Simulation summary

When CsCl-type LiHg (Pm-3m) is calculated with PET-OMAD-S (machine-learned potential), the polycrystalline longitudinal sound velocity is 2.450 km/s, the transverse elastic wave velocity in the polycrystal is 1.293 km/s and the Debye temperature ΘD from the average sound velocity is 166.7 K.

We ran PET-OMat-S (machine-learned potential) on MgSc2N (P6_3/mmc) and found that its average volume per atom is 18 Å³/atom.

In the lab, ZrGeO4 (I41/a) shows a volume of 10.41 Å³/atom (diffraction). We ran PET-OMAD-S (machine-learned potential) on scheelite-type ZrGeO4 and found that its average volume per atom is 10 Å³/atom.

When In2Sn (P6_3/mmc) is calculated with TM, the average volume per atom is 25 Å³/atom.